DFT results

Calculations on hexagonal Y2O3 (P-3m1) with DFT (r2SCAN) (remark: without LO-TO splitting) yield a highest-frequency Γ mode without LO–TO splitting of 503 cm⁻¹. In the lab, Y2O3 (Ia-3) shows a highest zone-centre phonon of 592 cm⁻¹ (powder, Raman).

With r²SCAN+D4, we obtain for PCl3 (R-3) a mean atomic volume of 30.1 Å^3/atom.

Calculations on InTe (R-3m) with a calculation of effective masses (r²SCAN on HSE06's structure, without spin-orbit coupling) yield a minimum eigenvalue of the hole effective-mass tensor of 0.165 m_e, an effective hole mass m_h* along the direction of largest mass of 1.591 m_e, a separation ΔE between the top valence band and the next lower band at the hole band edge of 0.92 eV and a mean effective mass m* of the heavier charge carrier of 0.41 m_e. Experimentally, InTe (tetragonal, I4/mcm) has a hole mass of 0.26 m_e.

Calculations on hexagonal HfB2 with r²SCAN, for the best-conducting or the mean polarisation (remark: above a zero of ε1 at 0.84 eV that is too damped to count) yield a lowest plasmon energy (best-conducting or mean polarization) of 22.09 eV.

With DFT (PBE), we obtain for UMoB4 (P6/mmm) a net magnetic moment μ of 0.00 Bohr magnetons per atom.

Calculations on Ca2MgCd (Fm-3m) with DFT (PBEsol) yield a ρ_ph(300 K) along the most conductive axis of 12.92 μΩ·cm, an electrical resistivity anisotropy ratio (max/min) of 1.00, a phonon-limited electrical resistivity at 77 K from the Ziman formula of 2.54 μΩ·cm, a relative temperature coefficient of the electron-phonon resistivity, d(ln ρ)/dT, at 300 K of 0.35 % per K, a Drude scattering time τ at 300 K of 13.1 fs and a plasma frequency (PBEsol) of 5.37 eV.

With DFT (r2SCAN), we obtain for LiBrO3 (P63) a ρ_calc of 3.48 g/cm³, an E_hull (compound itself excluded from the hull) of 83 meV/atom and a cohesive energy per atom of 2.92 eV atom⁻¹. Experimentally, LiBrO3 (phase not stated) has a density of 3.62 g/cm³ (298 K, pycnometry).

With DFT (PBEsol), we obtain for MoAlB MAB phase a formation enthalpy of -0.48 eV atom⁻¹. As measured, it has a formation enthalpy of -132 kJ/mol (layered orthorhombic MoAlB, ceramic, 298 K, thermal analysis and calorimetry with literature data for MoB and Al).